AlSb with 45% AlAs, doped with 10^20.4 cm⁻³ Be, grown at 850 °C with anion share 1 | Our DFT code (r2SCAN) | acceptor energy level 0.0421 eV
platinum gallium germanide Pt3Ga3Ge4 (space group Im-3m, #229) | DFT (r2SCAN) | formation energy -0.35 eV per atom
cation-initiated Ga3InSb4 on GaSb under +0% strain | Our DFT code (PBE) (remark: positive if it keeps its carrier in the second material) | valence band edge offset -0.0930 eV | CBM offset -0.128 eV
tantalum molybdenum carbide Ta3MoC4 (space group Pm-3m, #221) | DFT (r2SCAN) | crystallographic density Dx 13.04 g/cm^3 | energy relative to competing phases 85 meV per atom | energy of cohesion 7.96 eV per atom | density of states at the Fermi level 0.40 per eV per atom
ytterbium silver telluride Yb3Ag2Te4 (space group F-43m, #216) | r2SCAN+rVV10 | net magnetic moment μ 0.00 μ_B/atom
hafnium gallium carbide Hf4Ga2C3 (space group R-3m, #166) | DFT (r2SCAN) | formation energy -0.87 eV per atom
AlN, doped with 10^18 cm⁻³ Mg, grown at 1400 °C with anion share 1 | Our DFT code (r2SCAN) (remark: an upper limit) | log10 of the compensating charge density in e/cm³ 12
Y-Pt compound YPt3 (space group P63/mmc, #194), no spin | DFT (r2SCAN) | formation energy -1.00 eV per atom [experiment: YPt3 (Pm-3m): formation enthalpy = -347.6 kJ/mol (direct synthesis calorimetry)]
sodium platinum carbide Na2PtC2 (space group P-3m1, #164), (11-20) surface plane | r2SCAN+rVV10 | surface energy γ 0.60 J/m²
sodium vanadium fluoride NaVF6 (space group R-3, #148) | DFT (r2SCAN) | net magnetic moment μ 0.00 μ_B/atom
AlOF (space group P21/c, #14) | DFT (r2SCAN) | calculated E_gap 6.03 eV
RePt (space group Pmma), (001) surface | DFT-PBE | surface energy γ 2.22 J/m²
Ge, doped with 10^19.85 cm⁻³ Ga, grown at 900 °C | Our DFT code (r2SCAN) (remark: in holes, at the solubility limit) | log10 of the doping limit in cm⁻³ 20.94
rubidium bismuth oxide RbBiO2 (space group C2/c, #15) | DFT (r2SCAN) | mean atomic volume 21.4 A^3/atom
ThAlCN (space group P63mc) | r2SCAN+rVV10 | net magnetic moment μ 0.00 μ_B/atom
Ho2NiPd2Sb2 (space group P-4m2) | DFT-PBEsol | mean atomic volume 19.4 A^3/atom
La3Ac2Ni6Si6 (space group I4/mmm), no spin | r2SCAN+rVV10 | mean atomic volume 19.5 A^3/atom
surface layer of Cu3Ni on the (111) face of nickel | VASP (RPBE) | energy of the most favorable exchange with the second layer 0.24 eV | deviation of OH above the scaling line -0.05 eV | overpotential for the oxygen reduction reaction 1.25 V | hydrogen overvoltage 0.14 V
potassium lead bromide KPbBr3 (space group R-3, #148) | hybrid DFT (HSE06) | calculated smallest direct gap 4.33 eV
20-micron zincblende BP film with a doping level of 3 x 10^15 cm^-3 | Quantum ESPRESSO (PBE) (remark: an upper limit) | log₁₀ J_tun at breakdown -20 A/cm²
SbO(PO4) (space group C2/c, #15), Si substitutional on P | r2SCAN, against HSE06's band edges | distance of the deepest charge transition level from the closer band edge 1.82 eV | donor level below the CBM 4.83 eV | dopant's acceptor transition level relative to the VBM 1.82 eV
wurtzite MgTe (space group P63mc, #186) | hybrid DFT (HSE06) | calculated smallest direct gap 3.37 eV [experiment: band gap = 3.49 eV (β, wurtzite, direct)]
LiAlO2 (space group C2/c) | DFT (r2SCAN) | net magnetic moment μ 0.00 μ_B/atom
SiC: 4H-SiC with 4 C added and 1 Si removed, in charge state −2, structure 91eb3c | DFT (r2SCAN) | relative energy (starting structure = 0) -9.33 eV
NdPO4 (space group C222) | DFT-PBEsol (remark: 4f moments left out) | net magnetic moment μ 0.00 μ_B/atom
chromium titanium oxide CrTiO5 (space group Cmc21, #36) | hybrid DFT (HSE06) | calculated smallest direct gap 3.12 eV
CsCaPd4As4 (space group P4/mmm) | DFT-PBE | mean atomic volume 23.1 A^3/atom
silver gold oxide AgAuO2 (space group C2/m, #12) | hybrid DFT (HSE06) | calculated smallest direct gap 1.42 eV
Ir2RuSi (space group I4/mcm) | DFT (r2SCAN) | formation energy -0.30 eV per atom
RuB (space group P-6m2), (11-20) surface | DFT (r2SCAN) | surface energy γ 3.12 J/m²
WS2 doped to 10^19.4 cm⁻³ with tantalum and grown at 1100 °C with the anion chemical potential a fraction 0.6 of the way from the anion-poor to the anion-rich limit | Our DFT code (r2SCAN) (remark: in holes, at the solubility limit) | log10 of the doping limit in cm⁻³ 20.82
Cs2CdSiO4 (space group I-4) | DFT (r2SCAN) | mean atomic volume 18.6 A^3/atom